DFT results

CoPt4Ni [P4/mmm] (+1.5% uniaxial strain along [100]) was studied in HISS, where its total magnetic moment per atom equals 0.77 μ_B/atom. Within optB88-vdW+U, chromium tin oxide (CrSnO$_2$) [P6$_3$/mmc, No. 194] (under biaxial strain of +1.5% in the (11$\bar{2}$0) plane, other dimensions fixed) is found to have a total magnetic moment per atom of 0.75 μ_B/atom. Within DFT (LDA), the Nb-Co-Zn compound NbCo$_2$Zn [Fm$\bar{3}$m, No. 225] is found to have a total magnetic moment per atom of 0.00 μ_B/atom. Within OFR2, MnGaGe [Fmmm] (remark: doubtful: the result may owe much to the strain of another method's geometry) is found to have a total magnetic moment per atom of 0.77 μ_B/atom. Measurements on MnGaGe (P4/nmm) find a net moment of 0.553 μB/atom (at 4.2 K, from the saturation magnetisation). Within DFT-HSE06, CsCl-type RhMn (under biaxial strain of +2.4% in the (110) plane, other dimensions fixed) is found to have a total magnetic moment per atom of 2.53 μ_B/atom. the Ru-Co-Ga compound RuCo$_2$Ga [Fm$\bar{3}$m, No. 225] (in the FeCo$_2$Ga lattice) was studied in SOGGA, where its total magnetic moment per atom equals 0.94 μ_B/atom. Pt4VMnHf2 [Cmmm] was studied in DFT (LDA), where its total magnetic moment per atom equals 0.62 μ_B/atom. Within DFT-PBEsol, europium silver antimonide (EuAg$_4$Sb$_2$) [R$\bar{3}$m, No. 166] is found to have a total magnetic moment per atom of 0.98 μ_B/atom. Experimentally, EuAg4Sb2 (R-3m) has a saturation moment per atom of 0.9857 μB (trigonal CaCu4P2-type, single crystal, in a saturating field, 2 K, VSM magnetisation).